Calculated properties

| compound | space group | functional | calculated energy band gap [eV] | lab value |
|---|---|---|---|---|
| BaH4I2O10·2H2O | C2/c | hybrid DFT (HSE06) | 4.15 | - |
| VAu2Br6 | C2/c | r2SCAN+U+rVV10 | 0.00 | - |
| TaLiK2O4 | I-4 | hybrid DFT (HSE06) | 5.93 | - |
| InPdSr3 | C2/m | DFT (r2SCAN) | 0.00 | - |
| orthorhombic perovskite scandium chromite | - | hybrid DFT (HSE06) | 4.35 | - |
| PdLa2O4 | Cmce | hybrid DFT (HSE06) | 1.37 | - |
| MgTlNaF6 | P42nm | hybrid DFT (HSE06) | 5.47 | - |
| HfZnSr2Se5 | Cmc21 | r2SCAN+rVV10 | 0.94 | - |
| V3MgO9 | C2/c | hybrid DFT (HSE06) | 1.12 | - |
| C11H8Cl2N2OS | P-1 | hybrid DFT (HSE06) | 4.47 | - |
| K2IrBr2F4 | C2/m | hybrid DFT (HSE06) | 1.81 | - |
| InPbI2Cl | Cmcm | r2SCAN+rVV10 | 2.37 | - |
| MnRb2I5 | I4mm | hybrid DFT (HSE06) | 0.41 | - |
| OsU3Rb2O12 | C2/m | DFT (r2SCAN) | 0.42 | - |
| CHAgO2 | Pccn | hybrid DFT (HSE06) | 4.25 | - |
| MnHCl4 | C2/c | hybrid DFT (HSE06) | 1.69 | - |
| Tl2NaSbCl6 | P21/c | hybrid DFT (HSE06) | 3.94 | - |
| Ca(H2PO4)2·H2O | P-1 | GW (G₀W₀@r2SCAN) | 9.34 | - |
| Yb2Cd(BO3)2 | C2/m | hybrid DFT (HSE06) | 1.27 | - |
| CdYCsF6 | Imma | hybrid DFT (HSE06) | 6.37 | - |
| EuBN2 | R-3c | hybrid DFT (HSE06) | 1.60 | - |
| Ni4Zr2ScSi4 | Immm | DFT (r2SCAN) | 0.00 | - |
| Cd5Se4S | P3m1 | hybrid DFT (HSE06) | 1.57 | - |
| Ga2SrTe4 | I422 | r2SCAN+rVV10 | 0.55 | Ga2SrTe4 (I4/mcm): band gap 0.93 eV (powder, 295 K, diffuse reflectance) |